First-principles data

PbSiTeO6 (space group P-6c2, No. 188) / MACE-MPA-0 (machine-learned potential) (remark: without LO-TO splitting) / top optical phonon: 756 cm⁻¹
Bi2Sb4SeTe8 (space group P3m1) / PBEsol+D3(BJ) / calculated smallest direct gap: 0.187 eV
PtCo6Ge4 (space group P3m1, No. 156) / r²SCAN / density of states within about 0.4 eV of the Fermi level: 0.698 states/eV per atom / spin polarisation near the Fermi level: -40.68 % / largest spin moment on one atom: 1.875 μB
GeSc2Se2Te2 (space group R-3m, No. 166) / GGA-PBEsol / energy of formation: -0.54 eV per atom
GaMnCu2 (space group Fm-3m, No. 225) / MACE-MPA-0 (machine-learned potential) / energy of formation: -0.05 eV per atom
BiGa2Sr2 (space group Cmmm, No. 65), under biaxial strain of +3% in the (001) plane / GGA-PBEsol / volume: 28.5 Å³ per atom
CrPTe3 (space group C2/m, No. 12), under biaxial strain of +2% in the (001) plane / LDA / density of states within about 0.2 eV of the Fermi level: 0.367 states/eV per atom / spin polarisation near the Fermi level: -2.87 % / largest spin moment on one atom: 3.288 μB
Sr3Mg2Ag2Bi4 (space group P-3m1), +2.4% biaxial strain in the (0001) plane / SCAN0 / calculated smallest direct gap: 0.556 eV
Rb2NaSmCl6 (space group Fm-3m) / GGA-PBEsol / volume: 30.4 Å³ per atom
Ni3CuFe (space group Imm2, No. 44) / PET-OMat-S (machine-learned potential) / lowest optical phonon at the zone centre (negative if imaginary): 114.9 cm⁻¹
Ga2TeSe (space group P-6m2, No. 187), P-6m2 configuration, 0% heteroatomic pairs / rev-vdW-DF2 / volume: 27.7 Å³ per atom
Cu2Pd4YSi (space group R-3m, No. 166), under biaxial strain of +1.5% in the (0001) plane / v2-sregTM / density of states within about 0.2 eV of the Fermi level: 0.481 states/eV per atom
MoTaB (space group Cmcm, No. 63) / PET-OMat-S (machine-learned potential) / energy of formation: -0.55 eV per atom
Zr3CdSe (space group Cmcm, No. 63) / GGA-PBEsol / lowest optical phonon at the zone centre (negative if imaginary): 44.31 cm⁻¹
GaCu3CdMg (space group P6_3mc, No. 186) / PET-OMAD-S (machine-learned potential) / volume: 14.4 Å³ per atom
Br (space group P2_1/c, No. 14) / SevenNet-l3i5+D3(BJ) (machine-learned potential) (remark: doubtful: it relaxed to a cell whose proportions differ from the given one's by over 8%) / volume: 31.4 Å³ per atom [measured: Br (Cmce): volume = 32.99 Å³/atom (170 K, diffraction)]